{"compound": "Y2Mo4O15 (yttrium molybdenum oxide)", "space_group": "P21/c, #14", "system": "Sr_{Y}", "method": "the study of a defect (r2SCAN, against HSE06's band edges, with one trapped carrier's self-interaction removed)", "defect formation energy E_f (E_F at midgap, most favorable chemical potentials) [eV]": 1.46}
{"compound": "PrHgTl intermetallic", "space_group": "P63/mmc, #194", "method": "DFT (r2SCAN)", "remark": "4f moments left out", "net spin moment [μB/atom]": 0.00}
{"compound": "TaRu3", "space_group": "P-6m2", "system": "interstitial B", "method": "DFT (r2SCAN)", "B–host binding energy for a single guest atom [eV]": 0.08, "effective volume of one added boron atom [Å³]": 8.3, "change in total cell magnetisation on addition of one boron atom [Bohr magnetons]": 0.00}
{"compound": "wurtzite-kesterite Cu2ZnSiSe4", "measured": "Cu2ZnSiSe4 (orthorhombic, Pmn21): density = 5.25 g/cm³ (calculated from lattice parameters)", "method": "r2SCAN+rVV10", "D_calc [g/cm³]": 5.33, "E_hull (compound itself excluded from the hull) [meV/atom]": 0, "cohesion energy [eV/atom]": 3.67}
{"compound": "TaMoSe2S2", "space_group": "P-6m2, #187", "method": "r2SCAN+D4", "mean atomic volume [Å3/atom]": 20.5}
{"compound": "LiZnAs", "space_group": "P4/nmm", "method": "DFT (r2SCAN)", "net spin moment [μB/atom]": 0.00}
{"compound": "Ba3Ir(CN)3", "space_group": "P63/m, #176", "method": "hybrid DFT (HSE06)", "calculated minimum vertical gap between the valence and conduction bands [eV]": 1.74, "calculated band gap with SOC [eV]": 1.15}
{"compound": "orthorhombic LaYO3", "system": "(100) slab", "method": "DFT (r2SCAN)", "IP [eV]": 5.38}
{"compound": "La3AlO6 (lanthanum aluminum oxide)", "space_group": "Cmc21, #36", "method": "hybrid DFT (HSE06)", "calculated minimum vertical gap between the valence and conduction bands [eV]": 5.86}
{"compound": "Cd4BeS5 (cadmium beryllium sulfide)", "space_group": "I-4, #82", "method": "hybrid DFT (HSE06)", "hole Fermi surface complexity factor (HSE06)": 1.8, "hole mass m_h along the lowest-mass direction with the HSE06 hybrid functional [m_0]": 1.02, "HSE06 hole effective mass along the heaviest direction [m_0]": 1.11, "minimum vertical separation between the two highest valence bands near the VBM (HSE06) [eV]": 0.01, "assured HSE06 complexity factor for holes": 1.8, "assured hole DOS mass m_dh calculated with the HSE06 hybrid functional [m_0]": 1.57}
{"compound": "ZnIn2TeS3", "space_group": "P2/m, #10", "method": "r2SCAN+rVV10", "E_exf [meV/Å²]": 17.0, "depth of the highest occupied state below the vacuum level in an isolated layer [eV]": 5.874, "net magnetic moment per unit area of a freestanding monolayer [μB per nm²]": 0, "calculated monolayer E_g,dir − E_g [eV]": 0.00, "calculated band gap increase from bulk to freestanding monolayer [eV]": 0.12}
{"compound": "zinc-blende GaAs", "space_group": "F-43m", "measured": "band gap = 1.42 eV (cubic, direct), band gap = 1.42 eV (zincblende, 300 K, spectroscopic ellipsometry)", "method": "hybrid DFT (HSE06)", "calculated minimum vertical gap between the valence and conduction bands [eV]": 1.44, "calculated band gap with SOC [eV]": 1.32}
{"compound": "Ti4AlC3 (titanium aluminum carbide)", "space_group": "P63/mmc, #194", "system": "C_{i}", "method": "DFT (r2SCAN)", "C–host binding energy for a single guest atom [eV]": -0.80, "effective volume of one added carbon atom [Å³]": 2.1, "change in total cell magnetisation on addition of one carbon atom [Bohr magnetons]": 0.00}
{"compound": "Gd2AsO5", "space_group": "P4/n, #85", "method": "DFT (r2SCAN)", "heat of formation [eV/atom]": -2.90}
{"compound": "ordered Mg0.8Hg0.2S", "space_group": "I-4, #82", "method": "r2SCAN+rVV10", "mean atomic volume [Å3/atom]": 23.0}
{"compound": "ScTaO4 (scandium tantalum oxide)", "space_group": "P21/c, #14", "method": "hybrid DFT (HSE06)", "mean atomic volume [Å3/atom]": 11.7}